{"compound": "KAu2Sb2", "space_group": "P4/nmm", "method": "r2SCAN+rVV10", "net magnetization [μB/atom]": 0.00}
{"compound": "ordered NaTa0.5Nb0.5Te2", "space_group": "P-6m2", "method": "r2SCAN+rVV10", "calculated minimum direct energy gap [eV]": 0.85}
{"compound": "Al13SbP10S3", "space_group": "P3", "method": "r2SCAN+rVV10", "mass density [g/cm³]": 2.54, "atomization energy per atom [eV per atom]": 4.32}
{"compound": "MgIn2S4 (114)", "space_group": "I-42m", "method": "r²SCAN", "specific surface energy [J/m2]": 0.61}
{"compound": "CaBi4O9", "space_group": "P-3", "method": "r2SCAN+rVV10", "mass density [g/cm³]": 7.82, "E_compound − E_competing phases [meV/atom]": 189, "atomization energy per atom [eV per atom]": 4.03}
{"compound": "Rb9Ti2O9", "space_group": "P-1", "method": "r²SCAN", "net magnetization [μB/atom]": 0.00}
{"compound": "TaW7", "space_group": "P4/mmm", "method": "r²SCAN", "net magnetization [μB/atom]": 0.00}
{"compound": "La5Ni11", "space_group": "R3m", "method": "r²SCAN", "atomic volume [A^3/atom]": 16.1}
{"compound": "Cu2SiSe3 (010)", "space_group": "Cc", "method": "r²SCAN", "specific surface energy [J/m2]": 0.39}
{"compound": "InGaS3 (0001)", "space_group": "P6_1", "method": "r²SCAN", "remark": "perhaps lowered by a distortion", "specific surface energy [J/m2]": 0.54}
{"compound": "CdIn2SnP4", "space_group": "I-4", "method": "r2SCAN+rVV10", "mass density [g/cm³]": 4.79, "E_compound − E_competing phases [meV/atom]": 7, "atomization energy per atom [eV per atom]": 3.29}
{"compound": "LaC3O", "space_group": "P-3m1", "method": "r2SCAN+rVV10", "net magnetization [μB/atom]": 0.00}
{"compound": "PdPtIn2", "space_group": "Cmcm", "method": "r²SCAN", "net magnetization [μB/atom]": 0.00}
{"compound": "TaN", "space_group": "P-62m", "method": "revTPSS", "mass density [g/cm³]": 14.30, "density of states at the Fermi level [per eV per atom]": 0.09, "expt.": "density 13800 kg/m³ (ε, hexagonal)"}
{"compound": "Li2Cu2SiTe3Se", "space_group": "Pnma", "method": "r²SCAN", "net magnetization [μB/atom]": 0.00}
{"compound": "RhPd5", "space_group": "P-3m1", "system": "H(i) center", "method": "r²SCAN", "ΔM_tot of the cell on adding one H atom [Bohr magnetons]": -0.56, "decrease in total magnetic moment on adding one H atom [Bohr magnetons]": 0.56}
{"compound": "Y3Sc2Ga3O12", "space_group": "P31m", "method": "r²SCAN", "shear modulus of elasticity [GPa]": 81, "tensile modulus [GPa]": 210, "expt.": "Y3Sc2Ga3O12 (garnet, Ia-3d): Young's modulus 218 GPa (single crystal, Nd,Cr-doped laser crystal)"}
{"compound": "Li2HfN2", "space_group": "P-3m1", "method": "r²SCAN", "mass density [g/cm³]": 7.40, "E_compound − E_competing phases [meV/atom]": -111, "atomization energy per atom [eV per atom]": 5.20}
{"compound": "ordered WSe1.5S0.5", "space_group": "P6_3/mmc", "method": "r2SCAN+rVV10", "atomic volume [A^3/atom]": 20.1}
{"compound": "GeAs", "space_group": "C2/c", "method": "r2SCANh", "calculated minimum direct energy gap [eV]": 1.96, "bandgap calculated with spin–orbit coupling (SOC) [eV]": 1.92, "mass density [g/cm³]": 4.69, "E_compound − E_competing phases [meV/atom]": 28, "expt.": "GeAs (monoclinic layered, C2/m): band gap 0.8 eV (single crystal, 77 K, scanning tunnelling spectroscopy); GeAs (tetragonal high-pressure phase (distorted NaCl), quenched, I4mm): density 6.1 g/cm³ (X-ray density)"}
{"compound": "CsPt3Ga4", "space_group": "P4/mmm", "system": "(001) surface", "method": "r²SCAN", "specific surface energy [J/m2]": 0.29}
{"compound": "TlGa5(OH)6F12 (001)", "space_group": "P-1", "method": "r²SCAN", "specific surface energy [J/m2]": 0.66}
{"compound": "ScB2C", "space_group": "Pbam", "method": "r²SCAN", "B_0 [GPa]": 201}
{"compound": "NiAu2Tl3Bi3", "space_group": "P-62m", "method": "r²SCAN", "E_f [eV per atom]": 0.01}
{"compound": "TiO(NO3)2", "space_group": "P3_1", "method": "r2SCAN+U+rVV10", "atomic volume [A^3/atom]": 10.3}
{"compound": "TlAg16Ga7B8O32 (110)", "space_group": "I-4", "method": "r²SCAN", "specific surface energy [J/m2]": 0.85}
{"compound": "Ba8B12S7", "space_group": "P4/mmm", "method": "r2SCAN+rVV10", "shear modulus of elasticity [GPa]": 42, "tensile modulus [GPa]": 105}
{"compound": "ordered Hg0.5Cd0.5Te (101)", "space_group": "I-42d", "method": "r2SCAN+rVV10", "specific surface energy [J/m2]": 0.40}
{"compound": "CuMg8Mn7O24", "space_group": "P-1", "method": "r2SCAN+U", "mass density [g/cm³]": 4.40, "E_compound − E_competing phases [meV/atom]": 27}
{"compound": "BaCoGaGe2", "space_group": "I4mm", "system": "(110) surface", "method": "r²SCAN", "specific surface energy [J/m2]": 0.77}
{"compound": "BN", "space_group": "P-62c", "method": "r2SCAN+D4", "E_f [eV per atom]": -1.40, "expt.": "BN (hexagonal, P63/mmc): formation enthalpy -254.4 kJ/mol (298 K)"}
{"compound": "ordered Mg0.25Hg0.5Zn0.25Se", "space_group": "I-42m", "method": "r2SCAN+rVV10", "atomic volume [A^3/atom]": 26.5}